Computed values

When the (100) surface plane of ordered Sn$_{0.5}$Si$_{0.5}$O$_{2}$ in P-42$_{1}$m, #113 (4.5 Å film) is calculated with DFT (r2SCAN), the surface formation energy is 0.54 J/m².
We ran PBEsol+D3(BJ)-ATM+SOC on a sheet of 3R-WS2 in R3m (1 layer) and found that its valence band maximum below the vacuum level is 5.50 eV. Experimentally, WS2 (R3m) has an ionisation energy of 5.74 eV (film, 1 layer).
We ran SevenNet-l3i5 (machine-learned potential) on ordered FeTe$_{1.5}$S$_{0.5}$ in Pm, #6 and found that its aggregate shear-wave velocity V$_{S}$ is 2.199 km/s and its Debye temperature from elastic constants is 271.8 K.
We ran DFT (PBE) on $\mathrm{Sc_{In}}^{0}$ (site 1 of 3) in YSc$_{2}$In$_{3}$N$_{6}$ in Cm, #8 (24-atom cell) and found that its average outward movement of the atoms coordinating the defect site is -0.052 Å and its max. displacement of host atoms is 0.082 Å.
We ran SevenNet-l3i5 (machine-learned potential) on the (110) surface plane of fcc Ti (17.2 Å film) and found that its surface formation energy is 1.36 J/m². In the lab, Ti (P63/mmc) shows a mean surface energy of 1.7 J/m².
We ran optB88-vdW on Hf5NbC6 in P-3m1 and found that its density of states N(E) averaged over approximately E$_{F}$ ± 0.4 eV is 0.202 states/eV per atom.
We ran MACE-MPA-0 (machine-learned potential) on Ti$_{2}$Mo$_{2}$CN$_{3}$ in Imm2, #44 and found that its volume per atom is 10.0 Å³/atom.
We ran PET-OMat-S (machine-learned potential) on Ni$_{2}$AsBi in P-6m2, #187 and found that its bulk modulus is 107 GPa.
When TiZnRh2 in P4/mmm is calculated with DFT (PBEsol), the volume per atom is 13.6 Å³/atom.
We ran DFT (PBE) on CdTlIn$_{3}$As$_{4}$Se in R3m, #160 and found that its volume per atom is 30.2 Å³/atom.
When BaNi$_{2}$P$_{2}$ in I4/mmm, #139 is calculated with vdW-DF-C09, the volume per atom is 17.8 Å³/atom.
We ran DFT (LDA) on $\mathrm{Pb_{In}}$ in InScGaAlO$_{6}$ in R3, #146 (1 in 4) and found that its total spin magnetic moment of the cell is 0.926 Bohr magnetons and its max. atomic spin moment m$_{s}$ is 0.211 Bohr magnetons.
When the (010) surface plane of SiO$_{2}$ in Pna2$_{1}$, #33 (14.3 Å film) is calculated with HSE06@PBE, the electron affinity is 3.84 eV. As measured, SiO2 (phase not stated) has an electron affinity of 0.9 eV.
When Cu5Ag3 in I4/mmm is calculated with DFT (r2SCAN), the mass density is 9.707 g/cm^3, the average nearest-neighbour interatomic distance is 2.672 Å, the cell length a is 5.435 Å, the cell length c is 7.428 Å, the mean interatomic distance between silver and its 12 nearest neighbouring atoms is 2.687 Å and the mean interatomic distance between copper and its 12 nearest neighbouring atoms is 2.687 Å.
When ordered Hf$_{0.25}$Zr$_{0.75}$O$_{2}$ in I-42m, #121 is calculated with DFT (LDA), the calculated widest DOS gap near the Fermi level E$_{F}$ is 3.974 eV and the calculated occupied-unoccupied gap is 3.974 eV.
We ran PBE+D3 on the (110) surface plane of ordered Ge$_{0.5}$Si$_{0.5}$O$_{2}$ in C222$_{1}$, #20 (14.9 Å film) (remark: doubtful: it includes the strain energy of another functional's geometry) and found that its surface formation energy is 1.13 J/m².
We ran DFT (PBE) on $\mathrm{Al_{Zn}}$ in Mg$_{4}$CdZnO$_{6}$ in P-3m1, #164 (1 in 4) (remark: doubtful: it includes the strain energy of another functional's geometry) and found that its substitution energy is -2.19 eV.
We ran SevenNet-0 (machine-learned potential) on IrPtO$_{4}$ in P-42$_{1}$m, #113 and found that its bulk modulus is 236 GPa.
When an atomically thin sheet of P$_{2}$Se$_{3}$ in P2$_{1}$/c, #14 (2 layers) is calculated with r²SCAN+D3(BJ), the electron affinity is 3.65 eV.
When $\mathrm{B_{i}}^{0}$ in BN in P-6m2, #187 (48-atom cell) is calculated with HSE06@PBE, the calculated occupied-unoccupied gap is 1.792 eV, the total spin magnetic moment of the cell is 1 Bohr magnetons and the max. atomic spin moment m$_{s}$ is 0.112 Bohr magnetons.
When CsTiI$_{3}$ in Pm-3m, #221 is calculated with RPBE, the max. atomic spin moment m$_{s}$ is 1.618 Bohr magnetons.
When MgCo$_{6}$Si$_{5}$Ge in P-6m2, #187 is calculated with PET-OMat-S (machine-learned potential), the volume per atom is 12.1 Å³/atom.
We ran rev-vdW-DF2 on a neutral Ge-on-Se antisite in rhombohedral GeSe in R3m (32-atom cell) and found that its calculated occupied-unoccupied gap is 0.000 eV.
When an atomically thin sheet of 3R-MoS$_{2}$ in R3m, #160 (2 layers) is calculated with PBE+D3(BJ), the cleavage energy is 0.55 J/m².
We ran MACE-MPA-0 (machine-learned potential) on GeSiS$_{3}$O in P1, #1 and found that its bulk modulus is 25 GPa.
When an atomically thin sheet of CdCl$_{2}$ in R-3m, #166 (5 layers) is calculated with PBE0@PBE, the calculated direct gap E$_{g}$,dir is 5.655 eV. Measurements on bulk CdCl2 (R-3m) find a band gap of 6.4 eV (single crystal, near-normal-incidence reflectance).
When $\mathrm{Bi_{Nb}}$ in WNbSe$_{2}$Te$_{2}$ in P3m1, #156 (1 in 4) is calculated with PBE+D3(BJ), the substitution energy is 3.32 eV.
We ran PET-MAD-S 1.6 (machine-learned potential) on As substituting for S (site 1 of 5) in Nb2W2S5Se3 in P3m1 (1 in 15) (remark: doubtful: it includes the strain energy of another functional's geometry) and found that its substitution energy is 1.89 eV.
When LiBO$_{2}$ in I-42d, #122 is calculated with PET-OMAD-S+D3(BJ) (machine-learned potential), the volume per atom is 7.0 Å³/atom. As measured, LiBO2 (P21/c) has a volume of 9.26 Å³/atom (diffraction).
When the (10-10) surface plane of ordered Ge$_{0.75}$Si$_{0.25}$ in P6$_{3}$mc, #186 (3.4 Å film, hydrogen-capped) is calculated with DFT (PBEsol), the electron affinity is 3.19 eV.
When $\mathrm{V_{S}}^{0}$ (next to 2 Mg and 2 Zn) in MgCdZn$_{2}$S$_{4}$ in Amm2, #38 (32-atom cell) is calculated with DFT (PBEsol), the average outward movement of the atoms coordinating the defect site is -0.265 Å and the max. displacement of host atoms is 0.381 Å.
When the (100) surface plane of YCuCoP$_{2}$ in I-4m2, #119 (5.8 Å film) is calculated with DFT (PBE), the density of states N(E) averaged over approximately E$_{F}$ ± 0.2 eV is 0.740 states/eV per atom.